Simulation summary

Task: estimate the HISS result for the (100) surface plane of monoclinic Ag2Te2Se (space group C2/m) (slab thickness = 13.8 Å).
Answer: E_vac − E_F 5.49 eV

Q: What does HSEsol give for the (10-10) surface plane of rhombohedral Au2NiMg4 (space group R-3m) (slab thickness = 6.4 Å)?
A: The E_vac − E_F is 3.65 eV.

Q: What does r2SCAN+rVV10 give for a Mn-on-Cu substitution (Mn_{Cu}) in stannite SnFeCu2S4 (on 1 of 8 sublattice sites) (remark: not the ground state)?
A: The net μ_spin per cell is 20.03 μ_B and the maximum spin magnetic moment on a single atom is 4.312 μ_B.

Task: estimate the HSE result for the (101) surface plane of tetragonal Al4PtGe (space group P4/mmm) (slab thickness = 10.3 Å).
Answer: D(E) averaged from about 0.2 eV below to about 0.2 eV above E_F 0.132 states/eV per atom

Q: What does r²SCAN give for the (010) surface plane of orthorhombic RhZrAs (space group Pnma) (slab thickness = 7.8 Å)?
A: The mean NN distance is 2.530 Å, the slab thickness between the outermost nuclei is 6.425 Å and the smallest interatomic separation is 2.381 Å.

Task: estimate the GGA-PBEsol result for the neutral O vacancy (V_{O}) (site 1 of 2) in monoclinic Zr8C4O3 (space group C2/m) (30-atom simulation cell).
Answer: D(E) averaged from about 0.4 eV below to about 0.4 eV above E_F 0.339 states/eV per atom

Q: What does r²SCAN give for a Hg-on-In substitution (Hg_{In}) (16-fold site) in rhombohedral Al7In6 (space group R-3m) (on 1 of 24 sublattice sites) (remark: doubtful)?
A: The D(E) averaged from about 0.4 eV below to about 0.4 eV above E_F is 0.382 states/eV per atom.

Task: estimate the HSE result for a Cl-on-Se substitution (Cl_{Se}) (site 3 of 3) in trigonal ordered ZnSe0.375Te0.625 (space group P3m1) (on 1 of 9 sublattice sites).
Answer: calculated widest DOS gap near the Fermi level E_F 0.884 eV and calculated electronic gap between occupied and empty levels 0.000 eV

Task: estimate the HSE06+D3(BJ) result for a Ti-on-Po substitution (Ti_{Po}) in monoclinic PoI4 (space group C2/c) (on 1 of 8 sublattice sites).
Answer: calculated widest DOS gap near the Fermi level E_F 2.262 eV and calculated electronic gap between occupied and empty levels 2.262 eV

Task: estimate the r2SCAN+SOC result for cubic GaAuZr (space group F-43m) (remark: doubtful: it includes the strain energy of another functional's geometry).
Answer: formation energy from the elements -0.70 eV atom⁻¹

Q: What does GGA-PBEsol give for Cd5SSe3Te (space group R3m)?
A: The Voigt–Reuss–Hill shear modulus is 15.05 GPa, the polycrystalline Young's modulus (Hill) is 41.07 GPa, the elastic stiffness constant C11 is 74.96 GPa, the elastic stiffness constant C12 is 40.25 GPa, the elastic stiffness constant C13 is 35.89 GPa and the elastic stiffness constant C33 is 81.05 GPa.

Task: estimate the BEEF-vdW result for a (100) film of CaSn4Se6 (about 9 Å thick (on the ordered crystal's own axes)).
Answer: E_vac − E_F 5.02 eV

Task: estimate the r²SCAN result for rhombohedral IrLaAs2 (space group R-3m).
Answer: lattice parameter a 4.073 Å and unit-cell parameter c 17.22 Å

Task: estimate the SevenNet-0 (machine-learned potential) result for the neutral Cu vacancy (V_{Cu}) in rhombohedral Al2CuNi2 (space group R3m) (35-atom cell, μ_i = μ_i(pure element)).
Answer: E_f 1.07 eV

Q: What does HSE give for cubic ordered Sn0.5Si0.5O2 (space group F-43m) (remark: doubtful: the cell isn't fully relaxed)?
A: The m_h* (harmonic average over directions) is 3.101 m₀ and the ΔH_mix relative to SiO2 (Fd-3m) and SnO2 (Fd-3m) is 14.85 meV atom⁻¹.

Task: estimate the r2SCAN+rVV10 result for tetragonal Sn2CdSe3 (space group I4/mmm).
Answer: D(E) averaged from about 0.4 eV below to about 0.4 eV above E_F 0.101 states/eV per atom

Q: What does HSE give for the (110) surface plane of cubic AlNiCoNb (space group F-43m) (slab thickness = 6.3 Å)?
A: The net magnetic moment μ is 0.44 μB per atom.

Q: What does rVV10 give for ScBi2SbTe6 (space group Pm)?
A: The atomic volume is 34.4 Å³ per atom.

Q: What does r²SCAN give for the (010) surface plane of monoclinic In2B2PAs3 (space group Cm) (slab thickness = 5.6 Å)?
A: The calculated electronic band gap is 0.30 eV.

Task: estimate the r²SCAN result for the (100) surface plane of monoclinic In2Ag8Mg (space group C2/m) (slab thickness = 7.2 Å) (remark: doubtful).
Answer: D(E) averaged from about 0.2 eV below to about 0.2 eV above E_F 0.303 states/eV per atom

Q: What does rVV10 give for a two-dimensional (2D) nanosheet of monoclinic Bi2SSeI2 (space group Pm) (1 layer thick)?
A: The CBM effective mass is 0.25 m₀.

Task: estimate the MS-PBEl result for monoclinic Ga3Pd2Mg2 (space group C2/m) (remark: doubtful: it includes the strain energy of another functional's geometry).
Answer: formation energy from the elements -0.60 eV atom⁻¹

Task: estimate the r²SCAN result for Y4ScSe4 (space group I4/m).
Answer: D(E) averaged from about 0.2 eV below to about 0.2 eV above E_F 0.710 states/eV per atom

Task: estimate the r²SCAN result for orthorhombic PdHfSi (space group Pnma).
Answer: lattice parameter a 6.572 Å, lattice constant b 3.862 Å, unit-cell parameter c 7.558 Å, mass per unit volume 10.84 g/cm^3, mean NN distance 2.560 Å and smallest interatomic separation 2.476 Å
Measurements on it find a = 6.57, b = 3.874, c = 7.565 Å (diffraction, on the paper's own axes).

Q: What does BLYP give for the (11-20) surface plane of hexagonal CoRu2 (space group P-6m2) (slab thickness = 4.0 Å)?
A: The calculated electronic band gap is 0.00 eV.

Task: estimate the GGA-PBEsol result for rhombohedral TlCsCl2 (space group R3m).
Answer: Voigt–Reuss–Hill shear modulus 6.66 GPa, polycrystalline Young's modulus (Hill) 17.84 GPa, elastic stiffness constant C11 23.72 GPa and elastic stiffness constant C12 14.69 GPa

Task: estimate the DFT-LDA result for the (110) surface plane of cubic BiAu (space group Fm-3m) (slab thickness = 18.6 Å).
Answer: D(E) averaged from about 0.2 eV below to about 0.2 eV above E_F 0.503 states/eV per atom

Q: What does AM05 give for CsRb2Na15As6 (space group P31m)?
A: The R at 589 nm is 36.98 %, the real part of the complex refractive index at 589 nm is 3.126, the k (589 nm) is 1.679, the real part of the complex refractive index at 193 nm is 0.661 and the k (193 nm) is 1.165.

Q: What does r²SCAN give for In substituting for Fe (site 4 of 4) in Fe13Ge3 (space group Pm-3m) (1 in 26)?
A: The D(E) averaged from about 0.4 eV below to about 0.4 eV above E_F is 0.588 states/eV per atom, the spin polarisation of the electronic states near the Fermi level is -39.43 %, the net μ_spin per cell is 63.72 μ_B and the maximum spin magnetic moment on a single atom is 2.922 μ_B.

Q: What does DFT-LDA give for tetragonal Rh4Ru (space group I4/m)?
A: The D(E) averaged from about 0.2 eV below to about 0.2 eV above E_F is 1.206 states/eV per atom.

Q: What does r²SCAN give for the (001) surface of VMo2 (space group C2/m) (17.4 Å film)?
A: The E_surf is 2.99 J/m2.

Q: What does GGA-PBEsol give for the (100) surface of TiGeO4 (space group I-4m2) (3.7 Å film)?
A: The electron affinity χ is 4.69 eV.